First-principles data

* Al₂Cu₄Pt (space group R3̄m): r2SCAN computed band gap 0.00 eV
* NaSbTe₂ (space group R3̄m): HSE06 computed band gap 1.16 eV; vs observed: NaSbTe2 (alloy, Fm-3m): band gap 0.47 eV
* ThOsBN (space group P4/nmm): r2SCAN computed band gap 0.00 eV
* Cs₂HF₂Br (space group C2/m): r²SCAN+rVV10 computed band gap 5.18 eV